Calculated properties

compound, symmetry, theory, V/N [Å3/atom], experimental value
Co2FeGa, Fm-3m, r2SCAN, 11, volume = 11.80 Å³/atom (diffraction)
HfTa2C, Cmmm, r2SCAN, 16, -
Fe5O7, Cm, r2SCAN+U, 10, -
BaCu3Se3, Immm, r2SCAN, 23, -
Ca3FeGe2O8, Pmc21, r2SCAN+U, 14, -
SrMnS2, Pnma, r2SCAN+rVV10, 23, -
BeSiAsP, I212121, r2SCAN, 18, -
Tm6CoBi2, P-62m, PBEsol, 25, -